Simulation summary

- Al4NPAs2 (P-4m2): RPA@r2SCAN formation energy per atom -0.69 eV/atom
- BiNbO4 (Cmc21), +1.5% biaxial strain in the (001) plane: DFT-HSE06 volume 14.2 Å3/atom; vs experiment: unstrained BiNbO4 (P-1): volume = 13.55 Å³/atom (diffraction)
- CoRu₂Ag (P4/mmm), on the lattice of CoRu2Cu: DFT-PBEsol (remark: doubtful) net spin moment 0.15 μB/atom
- Ag2AlBiO4 (P2/m): DFT-r2SCAN calculated minimum direct band gap 1.952 eV
- CuMn₂InS₄ (I4̄2m), on the lattice of CuMn2InSe4: r2SCANh net spin moment 0.00 μB/atom
- Ga7NAs6 (R3m): DFT-r2SCAN formation energy per atom -0.33 eV/atom
- Mg₄Au₃In (R3̄m): BLYP volume 19.9 Å3/atom
- Lu5N3O3 (Pmm2): DFT-r2SCAN (remark: doubtful) formation energy per atom -2.50 eV/atom
- Mg₂OS (Pmmn): mTASK calculated VBM–CBM gap 5.54 eV
- CaScSb2 (I4/mmm): PET-OMAD-S (machine-learned potential) formation energy per atom -0.76 eV/atom
- Sn7S2Se2Te3 (C2/m): DFT-PBEsol minimum first-shell coordination distance d_min of Sn 2.859 Å, largest Sn–ligand distance in the first coordination shell 3.151 Å
- beta-cristobalite-type germanium(IV) oxide (I4̄2d): DFT-PBEsol VRH shear modulus G 17.54 GPa, modulus of elasticity (Hill average) 43.17 GPa, elastic tensor component C11 59.35 GPa, elastic tensor component C12 -5.77 GPa, elastic tensor component C13 22.54 GPa; vs experiment: GeO2 (amorphous, glass): Young's modulus = 43.3 GPa; GeO2 (rutile structure, P42/mnm): shear modulus = 150.8 GPa (298 K, isotropic average)
- Ag₂Cu₂Al (Imm2): SG4 calculated VBM–CBM gap 0.00 eV
- MnPt₁₀ (C2/m): DFT-PBEsol crystal density 20.42 g/cm3, average nearest-neighbour interatomic distance 2.714 Å, a-axis lattice constant 14.06 Å, cell length b 3.893 Å, unit-cell edge length c 6.180 Å, interaxial angle β in the conventional cell 105.2 °
- rock-salt ZrN (Fm-3m): DFT-r2SCAN electronic density of states near the Fermi level (within about 0.4 eV) 0.315 states/eV per atom, VRH shear modulus G 161.4 GPa, modulus of elasticity (Hill average) 402.1 GPa, elastic tensor component C11 475.4 GPa, elastic tensor component C12 209.1 GPa, elastic tensor component C13 109.6 GPa; vs experiment: shear modulus = 153 GPa (rock salt, average shear modulus), Young's modulus = 500 GPa (cubic), C11 = 471 GPa (rock salt), C12 = 88 GPa (295 K, neutron scattering)
- Ba₂GeO₂S₂ (P2₁/m): DFT-r2SCAN formation energy per atom -2.23 eV/atom
- PbMn₄Se₂Te₃ (I4̄m2): DFT-r2SCAN net spin moment 2.00 μB/atom
- HfPd4Al3 (R-3m): MS-B86bl (remark: doubtful: it includes the strain energy of another functional's geometry) formation energy per atom -0.90 eV/atom
- α-rhombohedral elemental boron: DFT-r2SCAN volume 7.2 Å3/atom; vs experiment: volume = 7.32 Å³/atom (diffraction)
- Ag₃InAl₂Se₆ (I4̄2d): SG4 (remark: doubtful: it includes the strain energy of another functional's geometry) formation energy per atom -0.45 eV/atom
- Mg₄PtRh (Cmmm): PET-OMat-S (machine-learned potential) volume 17.6 Å3/atom
- C₅H₈Te₃ (C2/c), at 6 GPa: GW (G0W0 from r2SCAN) calculated VBM–CBM gap 0.90 eV
- BaCaP (P4/nmm): PBEsol+D3(BJ) (remark: without LO-TO splitting) highest Γ-point phonon frequency 258 cm⁻¹
- diiron carbide (I4/mcm): DFT-PBEsol net spin moment 1.09 μB/atom; vs experiment: Fe2C (ε): saturation moment per atom = 1.15 μB